* Ti2ZnN in R-3m: vdW-DF-C09 density of states within about 0.2 eV of the Fermi level 0.674 states/eV per atom, mean Fermi velocity 2.910 10⁵ m/s
* CsKPdGe2 in P-6m2, +1% biaxial strain in the (10-10) plane: hybrid DFT (HSE06) calculated band gap 0.87 eV
* CaPb2SnTe4 in P2/m: mBJ (remark: doubtful) hole mass (harmonic mean over directions) 0.103 m_e
* Co3Nb2O8 in P-1: hybrid DFT (HSE06) formation energy -2.23 eV per atom
* CaPtSe6 in P-1: DFT (r2SCAN) bulk modulus 15 GPa
* ZnZr3N4 in I4/mmm: MACE-MPA-0 (machine-learned potential) bulk modulus 207 GPa
* tetragonal diiron boride: WC density of states within about 0.2 eV of the Fermi level 0.795 states/eV per atom, spin polarisation near the Fermi level -19.47 %, largest spin moment on one atom 1.877 μB; vs expt.: ordered moment 1.9 μB (tetragonal CuAl2-type, for Fe)
* Li2ZnSiS4 in I-42m: PET-OMAD-S (machine-learned potential) volume 18.8 Å³ per atom
* TiW in P4/nmm: DFT (r2SCAN) volume 16.4 Å³ per atom
* elpasolite (NaK2AlF6): WC volume 13.5 Å³ per atom; vs expt.: volume 13.36 Å³/atom (diffraction)
* Cu2CdSiSSe3 in Cm, +0.8% uniaxial strain along [100]: DFT (r2SCAN) lowest optical phonon at the zone centre (negative if imaginary) 49.79 cm⁻¹
* In2Al5As4Bi3 in R3m, on the lattice of In2Al5As4Sb3: PBEsol+D3(BJ) density of states within about 0.4 eV of the Fermi level 0.097 states/eV per atom
* K6Au2IBr3 in C2: hybrid DFT (HSE06) (remark: doubtful: it includes the strain energy of another functional's geometry) formation energy -1.30 eV per atom
* ScGaAl2N4 in R3m, +1.5% biaxial strain in the (0001) plane: DFT (LDA) energy relative to the unstrained cell 6.191 meV/atom, mean in-plane stress, positive in tension 5.840 GPa
* CaP2 in P21/m: DFT (PBEsol) density 2.913 g/cm³, mean distance to the nearest neighbour 2.476 Å, lattice constant a 4.062 Å, lattice constant b 3.597 Å, lattice constant c 8.099 Å, β of the conventional cell 100.6 °
* InGaSTe in Pm, +2% biaxial strain in the (001) plane: DFT (PBEsol) lowest optical phonon at the zone centre (negative if imaginary) 39.58 cm⁻¹
* PtZnGe4N4 in P42/mcm: N12-SX calculated smallest direct gap 2.636 eV
* Au5BiF8 in C2/m: DFT (PBEsol) (remark: without LO-TO splitting) highest zone-center phonon 549 cm⁻¹
* MgZn4Se4Te in Imm2: WC formation energy -0.66 eV per atom
* A15 Mo3Al: hybrid DFT (HSE06) density of states within about 0.2 eV of the Fermi level 0.372 states/eV per atom
* Ga3In2P4Sb in Cm: HSE03 volume 24.0 Å³ per atom
* Ba3Hf2ZrO9 in P-3m1: DFT (PBEsol) static dielectric constant 54.4
* YGe2 in P21/m: r²SCAN+SOC volume 21.5 Å³ per atom
* SnSi7 in R3, +1.5% biaxial strain in the (0001) plane: DFT (r2SCAN) lattice constant a 9.844 Å, lattice constant c 5.747 Å, density 3.257 g/cm³, mean distance to the nearest neighbour 2.384 Å, shortest distance from Si to its first shell of neighbours 2.330 Å, longest distance from Si to its first shell of neighbours 2.635 Å
* Ti3Te2 in I4/mmm: DFT (LDA) density of states within about 0.2 eV of the Fermi level 0.833 states/eV per atom
* In3AlAs2Sb2 in Pmm2, +2% uniaxial strain along [010]: hybrid DFT (HSE06) calculated band gap 0.30 eV
* CoPdNi2 in R3m, +2.4% biaxial strain in the (0001) plane: rMS-RPBEl magnetic moment 0.91 μB per atom
* MgCd3S4 in R3m, -4.5% biaxial strain in the (10-10) plane: hybrid DFT (HSE06) calculated smallest direct gap 2.354 eV, energy relative to the unstrained cell 26.88 meV/atom, mean in-plane stress, positive in tension -3.822 GPa
* Be2CdZn2S5 in R3m: DFT (r2SCAN) lowest optical phonon at the zone centre (negative if imaginary) 42.75 cm⁻¹, mean electronic relative permittivity 5.293, long-wavelength refractive index (mean over directions) 2.301, birefringence (extraordinary less ordinary index) 0.065
* NbNi2Cu in I4/mmm: r²SCAN-L calculated band gap 0.00 eV
* ZrSeTe in C2/m, +1.6% uniaxial strain along [100]: vdW-DF-cx density of states within about 0.2 eV of the Fermi level 0.146 states/eV per atom
* Mg2CdHg4S7 in R3m: PET-OMat-S+D3(BJ) (machine-learned potential) formation energy -0.63 eV per atom